DFT results

Compound, Space group, System, experimental value, Functional, Remark, Result
Mg2Ga2Al3, C2/m, "(100) surface, 9.5 Å film", -, DFT-r2SCAN, -, electronic density of states near the Fermi level (within about 0.2 eV) 0.235 states/eV per atom
CaZr5N6 (calcium zirconium nitride), -, "thin (010)-oriented layer, about 15 Å thick ({110} on the underlying cubic axes)", -, DFT-r2SCAN, -, electronic density of states near the Fermi level (within about 0.2 eV) 0.311 states/eV per atom
Ag3ZnIn8, Pm-3m, "(111) surface, 3.8 Å film", -, TASK, doubtful, electronic density of states near the Fermi level (within about 0.2 eV) 0.186 states/eV per atom
intermetallic Ba2PtNi(11-20) slab, "R3m, rhombohedral", 8.6 Å film, -, DFT-HSE06, -, electronic density of states near the Fermi level (within about 0.2 eV) 0.638 states/eV per atom; spin polarisation near the Fermi level 7.76 %; maximum local spin moment 0.936 μB
intermetallic BaMn2Bi2, "I4/mmm, tetragonal", -, "ordered moment 3.83 μB (for Mn, at 4 K, by neutron diffraction, on a single crystal)", DFT-r2SCAN, not the ground state; doubtful: it relaxed to a cell whose proportions differ from the given one's by over 8%, electronic density of states near the Fermi level (within about 0.2 eV) 0.535 states/eV per atom; spin polarisation near the Fermi level -37.02 %; maximum local spin moment 4.514 μB
intermetallic Hf5AlPb2, -, "thin (101)-oriented layer, about 7 Å thick, with Bi for the outermost Pb", -, DFT-PBEsol, -, electronic density of states near the Fermi level (within about 0.2 eV) 0.958 states/eV per atom
RhPtPd4, C2/m, "(001) surface, 4.2 Å film", -, DFT-r2SCAN, -, electronic density of states near the Fermi level (within about 0.2 eV) 2.062 states/eV per atom
YZr5N6, C2/m, "(010) surface, 4.9 Å film", -, MS-PBEl, -, electronic density of states near the Fermi level (within about 0.2 eV) 0.557 states/eV per atom
RuB2, -, "(110) film, about 7 Å thick, with Al for the outermost B", -, DFT-HSE06, -, electronic density of states near the Fermi level (within about 0.2 eV) 0.108 states/eV per atom
BaMo3Te3 (barium molybdenum telluride), "P6_3/m, hexagonal", "(0001) slab, 11.4 Å film", -, DFT-HSE06, -, electronic density of states near the Fermi level (within about 0.2 eV) 0.411 states/eV per atom
Zr6MoRh, I4/mmm, -, -, DFT-PBEsol, -, electronic density of states near the Fermi level (within about 0.2 eV) 1.053 states/eV per atom; Hill-averaged shear modulus G_H 46.50 GPa; VRH Young's modulus 123.7 GPa; C11 182.8 GPa; C12 111.4 GPa; C13 87.16 GPa
intermetallic Ba3Sr(001) slab, "Cmcm, orthorhombic", 10.3 Å film, -, DFT-PBEsol, -, electronic density of states near the Fermi level (within about 0.2 eV) 1.238 states/eV per atom
intermetallic NbW4(110) slab, "C2/m, monoclinic", 4.2 Å film, -, DFT-r2SCAN, -, electronic density of states near the Fermi level (within about 0.2 eV) 0.895 states/eV per atom
Ta2Mo2C3, C2/m, "(001) surface, 10.4 Å film", -, r2SCAN+SOC, -, electronic density of states near the Fermi level (within about 0.2 eV) 0.354 states/eV per atom
RuPdGa2, P4/mmm, "(110) surface, 4.3 Å film", -, mBEEF, doubtful, electronic density of states near the Fermi level (within about 0.2 eV) 0.771 states/eV per atom
TaNbCN(11-20) slab, "P3m1, trigonal", 4.5 Å film, -, DFT-PBEsol, -, electronic density of states near the Fermi level (within about 0.2 eV) 0.657 states/eV per atom
intermetallic Mg3Au2Ag2, "R-3m, rhombohedral", -, -, vdW-DF3-opt1, -, electronic density of states near the Fermi level (within about 0.2 eV) 0.288 states/eV per atom
intermetallic Rh2Co(10-10) slab, "P-3m1, trigonal", 9.1 Å film, -, DFT-PBEsol, -, electronic density of states near the Fermi level (within about 0.2 eV) 1.500 states/eV per atom; spin polarisation near the Fermi level -14.63 %; maximum local spin moment 1.911 μB
iridium trioxide(11-20) slab, "R-3c, rhombohedral", 4.8 Å film, -, DFT-PBEsol, -, electronic density of states near the Fermi level (within about 0.2 eV) 0.425 states/eV per atom
intermetallic Ca2MgRh3(10-10) slab, "P6_3/mmc, hexagonal", 14.2 Å film, -, BLYP, -, electronic density of states near the Fermi level (within about 0.2 eV) 0.831 states/eV per atom
intermetallic IrNi4(100) slab, "I4/m, tetragonal", 8.4 Å film, -, optPBE-vdW, -, electronic density of states near the Fermi level (within about 0.2 eV) 1.698 states/eV per atom; spin polarisation near the Fermi level -21.12 %; maximum local spin moment 0.653 μB
HfTa2C2 (hafnium tantalum carbide), "Immm, orthorhombic", "(010) slab, 4.3 Å film", -, WC, -, electronic density of states near the Fermi level (within about 0.2 eV) 0.624 states/eV per atom
intermetallic SrCa2Zn3(110) slab, "P4/mmm, tetragonal", 10.4 Å film, -, vdW-DF3-opt2, -, electronic density of states near the Fermi level (within about 0.2 eV) 0.906 states/eV per atom
intermetallic Hf4MnFe3(110) slab, "P4/mmm, tetragonal", 8.8 Å film, -, DFT-PBEsol, -, electronic density of states near the Fermi level (within about 0.2 eV) 0.914 states/eV per atom; spin polarisation near the Fermi level -48.26 %; maximum local spin moment 2.659 μB
HfTi4N5 (hafnium titanium nitride), "Immm, orthorhombic", -, -, DFT-r2SCAN, -, electronic density of states near the Fermi level (within about 0.2 eV) 0.402 states/eV per atom
intermetallic Sc3IrGa2Al3(10-10) slab, "P-62m, hexagonal", 17.2 Å film, -, DFT-HSE06, -, electronic density of states near the Fermi level (within about 0.2 eV) 0.335 states/eV per atom
Hf2ZnN, -, "(11-20) film, about 10 Å thick (on the ordered crystal's own axes), with Cd for the outermost Zn", -, DFT-HSE06, -, electronic density of states near the Fermi level (within about 0.2 eV) 0.327 states/eV per atom
intermetallic YCuIn, "P-62m, hexagonal", -, -, HISS, doubtful, electronic density of states near the Fermi level (within about 0.2 eV) 0.330 states/eV per atom
Hf4C3N, -, "thin (110)-oriented layer, about 11 Å thick ({100} on the underlying cubic axes), with O for the outermost C", -, rev-vdW-DF2, -, electronic density of states near the Fermi level (within about 0.2 eV) 0.417 states/eV per atom
intermetallic MnFe3Co(010) slab, "Cmmm, orthorhombic", 9.9 Å film, -, DFT-r2SCAN, -, electronic density of states near the Fermi level (within about 0.2 eV) 0.718 states/eV per atom; spin polarisation near the Fermi level -53.61 %; maximum local spin moment 3.415 μB
intermetallic ZrIn3, "I4/mmm, tetragonal", -, -, WC, -, electronic density of states near the Fermi level (within about 0.2 eV) 0.363 states/eV per atom; ⟨v_F⟩ 6.247 10⁵ m/s
Hf2Zr2C3, P-1, "(001) surface, 16.8 Å film", -, r2SCAN+SOC, -, electronic density of states near the Fermi level (within about 0.2 eV) 0.503 states/eV per atom